Simulation summary

| Formula | Symmetry | System | Theory | Remark | Result | experiment |
|---|---|---|---|---|---|---|
| Sn3Si5C3Ge5 | Pm | - | rev-vdW-DF2 | - | density of states within about 0.4 eV of the Fermi level 0.082 states/eV per atom | - |
| CsYHgSe3 | Cmcm | (110) facet, 12.2 Å film | HSE06 hybrid DFT | - | electron affinity 2.7 eV | - |
| chalcopyrite CuAlSe2 | - | indium at the copper position (In_Cu), 1 in 10 | PBEsol0+SOC | - | calculated widest gap near the Fermi level 1.800 eV; calculated gap between filled and empty levels 1.800 eV | undoped CuAlSe2 (I-42d): band gap = 2.5 eV (optical absorption and thermoreflectance) |
| Ca2NiCuSn4 | Amm2 | - | r2SCAN meta-GGA | - | density of states within about 0.2 eV of the Fermi level 0.354 states/eV per atom | - |
| ZnSn2 | Fm-3m | - | r2SCAN meta-GGA | doubtful | density of states within about 0.4 eV of the Fermi level 0.300 states/eV per atom | - |
| LuOBr | R-3m | sheet, 2 layers | r2SCAN+D3(BJ) | - | ionization energy 7.4 eV | - |
| KZnP | P63/mmc | (11-20) surface, 6.1 Å film | HSE06 hybrid DFT | - | calculated smallest direct gap 1.779 eV | - |
| ordered Mn2Ga0.5Al2.5 | C2/m | (100) facet, 11.8 Å film | HSE06 hybrid DFT | doubtful: it includes the strain energy of another functional's geometry | surface energy 1.4 J/m2 | - |
| Ir2NiO6 | P42/mnm | (001) surface, 13.9 Å film | HISS | doubtful | ionization energy 5.9 eV | - |
| TaVRh6 | P4/mmm | Ti substituting for Ta, 1 in 4 | GGA-PBEsol | - | substitution energy -0.3 eV | - |
| Y4CoNi2Ga | Pmm2 | - | GGA-PBEsol | - | volume 20 Å³/atom | - |
| CaCu4In | F-43m | Ti substituting for Ca, 1 in 4 | r2SCAN meta-GGA | - | lattice constant a 7.112 Å; mean distance from the doped site to its 16 nearest neighbours 2.914 Å; change in volume per atom -3.079 % | - |
| SrGa5 | P6/mmm | (11-20) facet, 11.4 Å film | HSE06 hybrid DFT | - | work function 3.3 eV | - |
| RaIn2P2 | P6_3/mmc | cadmium at the indium position (Cd_In), 1 in 12 | GGA-PBEsol | doubtful | substitution energy 0.6 eV | - |
| Cd2HgO3 | R-3m | (11-20) facet, 5.1 Å film | HSE06 hybrid DFT | - | mean distance to the nearest neighbour 2.065 Å; distance between the film's outermost nuclei 3.678 Å; shortest distance between two atoms 1.947 Å | - |
| Sc10Ge3Te3 | P-62m | neutral antisite scandium on the tellurium sublattice (Sc_Te), 32-atom cell | r2SCAN meta-GGA | - | density of states within about 0.4 eV of the Fermi level 0.835 states/eV per atom | - |